Computed values

ordered Sn0.75Si0.25 (space group P-4m2) was studied in DFT-PBE, where its lattice constant a equals 4.485 Å and its lattice constant c equals 6.365 Å.
Within DFT-PBE, MnV2 (space group P-3m1) is found to have a lattice constant a of 4.054 Å and a lattice constant c of 2.596 Å.
Within DFT-PBE, the point defect Nb_Hf (15-fold site) in Ga3Hf5 (space group P63/mcm) (10% Nb) is found to have a lattice constant a of 8.003 Å, a lattice constant c of 5.658 Å, a mean distance from the doped site to its 15 nearest neighbours of 3.230 Å and a change in volume per atom of -1.507 %.
Within DFT-PBE, a slab cut parallel to the (110) plane of LiSi2N3 (about 9 Å thick (on the ordered crystal's own axes)) is found to have a lattice constant a of 4.812 Å, a lattice constant b of 5.344 Å, a mean distance to the nearest neighbour of 1.748 Å and a height between the outermost atoms of 7.844 Å.
Within r2SCAN+D3(BJ), the point defect C_Ga in β-GaSe (1 in 16) is found to have a lattice constant a of 3.737 Å, a lattice constant c of 15.97 Å, a mean distance from the doped site to its 4 nearest neighbours of 2.117 Å and a change in volume per atom of -2.271 %.
Co3NiFe8 (space group Pm-3m) was studied in DFT-PBEsol, where its lattice constant a equals 5.385 Å.
Within DFT-PBE, the point defect Nb_W (site 3 of 3) in ordered W0.75Mo0.25O3 (space group P4) (1 in 6) is found to have a lattice constant a of 5.369 Å, a lattice constant c of 8.081 Å, a mean distance from the doped site to its 5 nearest neighbours of 1.935 Å and a change in volume per atom of 2.687 %.
Within DFT-PBE, AlGa2B2P5 (space group R3m) is found to have a lattice constant a of 3.623 Å, a lattice constant c of 45.08 Å, a density of 3.334 g/cm³, a mean distance to the nearest neighbour of 2.148 Å and a shortest distance between two atoms of 1.961 Å.
Within DFT-PBE, NiCo2Si6 (space group Immm) is found to have a lattice constant a of 3.792 Å, a lattice constant b of 5.382 Å, a lattice constant c of 11.39 Å, a density of 4.928 g/cm³, a mean distance to the nearest neighbour of 2.318 Å and a shortest distance between two atoms of 2.312 Å.
Within DFT-PBE, YScInN3 (space group Imm2) is found to have a lattice constant a of 3.344 Å, a lattice constant b of 4.746 Å and a lattice constant c of 9.936 Å.
Within DFT-PBEsol, the point defect Cu_Co in CoPtO2 delafossite (14.3% Cu) is found to have a lattice constant a of 2.816 Å, a lattice constant c of 17.81 Å, a mean distance from the doped site to its 6 nearest neighbours of 1.966 Å and a change in volume per atom of 1.009 %.
Within DFT-PBE, ordered Sc0.75In0.25N (space group C2/m) is found to have a lattice constant a of 10.66 Å, a lattice constant b of 3.234 Å, a lattice constant c of 5.583 Å, a density of 5.352 g/cm³, a mean distance to the nearest neighbour of 2.239 Å and a β of the conventional cell of 99.74 °.
Within DFT (LDA), PdRuLa7Te2 (space group Cm) is found to have a lattice constant a of 18.79 Å, a lattice constant b of 4.004 Å, a lattice constant c of 9.791 Å and a β of the conventional cell of 120.3 °.
CSi9 (space group I-4m2) was studied in DFT-PBE, where its lattice constant a equals 3.709 Å and its lattice constant c equals 26.41 Å.
The point defect Si_Ga (site 1 of 4) in ordered GaAs0.75Sb0.25 (space group R3m) (6.25% Si) was studied in DFT-PBE, where its lattice constant a equals 4.169 Å, its lattice constant c equals 40.51 Å, its mean distance from the doped site to its 4 nearest neighbours equals 2.469 Å and its change in volume per atom equals 0.355 %.
Within DFT-PBEsol, LaTeCl (space group Pnma) is found to have a lattice constant a of 7.881 Å, a lattice constant b of 4.464 Å and a lattice constant c of 9.296 Å. In experiments on LaTeCl (Pnma), a = 7.952, b = 4.508, c = 9.404 Å (X-ray diffraction, on the paper's own axes).
The point defect Sb_Nb (site 2 of 2) in ordered Ta0.25Nb0.75C (space group P-6m2) (1 in 12) was studied in DFT-PBEsol, where its lattice constant a equals 3.685 Å, its lattice constant c equals 8.887 Å, its mean distance from the doped site to its 5 nearest neighbours equals 2.195 Å and its change in volume per atom equals 1.248 %.
The point defect In_Sn (site 2 of 4) in ordered Sn0.5Ge0.5 (space group P3m1) (under +1% of biaxial strain in the (0001) plane, 6.25% In) was studied in DFT-PBEsol, where its lattice constant a equals 4.346 Å, its lattice constant c equals 14.24 Å, its mean distance from the doped site to its 4 nearest neighbours equals 2.715 Å and its change in volume per atom equals 0.327 %.
Within DFT-PBE, BaAl2B2O7 (space group R32) is found to have a lattice constant a of 5.043 Å, a lattice constant c of 24.89 Å, a density of 2.952 g/cm³, a mean distance to the nearest neighbour of 1.573 Å and a mean distance from Al to its 4 nearest neighbours of 1.763 Å. In experiments on it, a = 5.001, c = 24.387 Å (single crystal).
Within DFT-PBEsol, a (100) film of MgPb (about 11 Å thick (on the ordered crystal's own axes)) is found to have a lattice constant a of 3.430 Å, a lattice constant b of 5.386 Å, a mean distance to the nearest neighbour of 3.131 Å and a height between the outermost atoms of 8.184 Å.
Zn substituting for Li in LiAg3O2 (space group Ibam) (1 in 4) was studied in DFT-PBEsol, where its lattice constant a equals 5.969 Å, its lattice constant b equals 9.927 Å, its lattice constant c equals 5.655 Å, its mean distance from the doped site to its 4 nearest neighbours equals 2.009 Å and its change in volume per atom equals 2.408 %.
The point defect Ti_Mo (site 1 of 3) in ReMo3Se8 (space group Pmm2) (1 in 6) was studied in PBE+D3(BJ), where its lattice constant a equals 3.302 Å, its lattice constant b equals 12.34 Å, its lattice constant c equals 5.702 Å, its mean distance from the doped site to its 6 nearest neighbours equals 2.521 Å and its change in volume per atom equals -1.247 %.
The point defect Zn_Al in ordered In0.75Al0.25N (space group Pm) (1 in 4) was studied in DFT (r2SCAN), where its lattice constant a equals 5.574 Å, its lattice constant b equals 3.434 Å, its lattice constant c equals 5.972 Å, its mean distance from the doped site to its 4 nearest neighbours equals 2.086 Å and its change in volume per atom equals 0.949 %.
Within DFT-PBE, HfO2 (space group P42/nmc) is found to have a lattice constant a of 3.602 Å and a lattice constant c of 5.240 Å.
Within DFT-PBE, the point defect Mg_Na (site 1 of 3) in ReNa5O6 (space group C2/m) (6.67% Mg) is found to have a lattice constant a of 5.651 Å, a lattice constant b of 9.702 Å, a lattice constant c of 5.694 Å, a mean distance from the doped site to its 6 nearest neighbours of 2.170 Å and a change in volume per atom of -2.283 %.
WTe2 (space group R3m) was studied in rev-vdW-DF2, where its lattice constant a equals 3.541 Å, its lattice constant c equals 21.29 Å, its density equals 9.465 g/cm³, its mean distance to the nearest neighbour equals 2.737 Å and its mean distance from Te to its 3 nearest neighbours equals 2.737 Å. Experiment gives WTe2 (Pmn21) a density of 9.43 g/cm³.
GeSb2Se4 (space group R3m) was studied in rev-vdW-DF2, where its lattice constant a equals 4.022 Å and its lattice constant c equals 38.94 Å.
Within DFT (r2SCAN), a two-dimensional (2D) nanosheet of Bi2OS2 is found to have a lattice constant a of 3.950 Å and a height between the outermost atoms of 11.04 Å.
The point defect B_Si in stishovite (SiO2) (1 in 8) was studied in DFT (r2SCAN), where its lattice constant a equals 4.230 Å, its lattice constant c equals 2.650 Å, its mean distance from the doped site to its 6 nearest neighbours equals 1.920 Å and its change in volume per atom equals 1.361 %.
The point defect Nb_W (next to 6 Se) in MoWSSe3 (space group P3m1) (16.7% Nb) was studied in PBE+D3(BJ), where its lattice constant a equals 3.259 Å, its lattice constant c equals 25.00 Å, its mean distance from the doped site to its 6 nearest neighbours equals 2.555 Å and its change in volume per atom equals 0.205 %.
YLa5O9 (space group Cm) was studied in DFT-PBEsol, where its lattice constant a equals 13.69 Å, its lattice constant b equals 3.880 Å and its lattice constant c equals 8.993 Å.
Within DFT-PBEsol, the point defect Zr_Hf in NbTa2HfN4 (space group P-6m2) (1 in 4) is found to have a lattice constant a of 2.985 Å, a lattice constant c of 11.04 Å, a mean distance from the doped site to its 6 nearest neighbours of 2.258 Å and a change in volume per atom of 0.176 %.